PBE predicts that yttrium trifluoride (Fm-3m, no. 225) has a volume of 11 Å³ per atom. In experiments on YF3 (Pnma), the volume is 11.95 Å³/atom (diffraction).

GFN1-xTB (tight binding) gives ordered GaSb0.25As0.75 (P-43m, no. 215) a volume of 25 Å³ per atom.

r²SCAN gives ordered In0.6Al0.4As (R3m, no. 160) (+2% biaxial strain parallel to (0001)) a volume of 27 Å³ per atom.

PET-OMAD-S (machine-learned potential) gives Pt10PbSnSi2 (Pmmm, no. 47) a volume of 16 Å³ per atom.

PBE+D3(BJ) predicts that ordered MoSe1.5Te0.5 (P3m1, no. 156) (+2.4% biaxial strain parallel to (0001)) has a volume of 22 Å³ per atom.

PBEsol predicts that HfPb5C3Ge3 (P3m1, no. 156) has a volume of 22 Å³ per atom.

PBE predicts that Mn2PdZn (P4/mmm, no. 123) has a volume of 15 Å³ per atom.

rev-vdW-DF2 predicts that Si4C3Ge (P3m1, no. 156) has a volume of 13 Å³ per atom.

LDA predicts that portlandite CaH2O2 has a volume of 10 Å³ per atom. Experimentally, CaH2O2 (P-3m1) has a volume of 10.96 Å³/atom (diffraction).

LDA predicts that B20 nickel monosilicide (-0.8% biaxial strain parallel to (001)) has a volume of 11 Å³ per atom. Experiment gives unstrained NiSi (Pnma) a volume of 12.15 Å³/atom (diffraction).

PBEsol gives BaScIr6Si4 (P6/mmm, no. 191) a volume of 16 Å³ per atom.

SevenNet-l3i5 (machine-learned potential) gives IrPtSi2 (Pmn21) a volume of 15 Å³ per atom.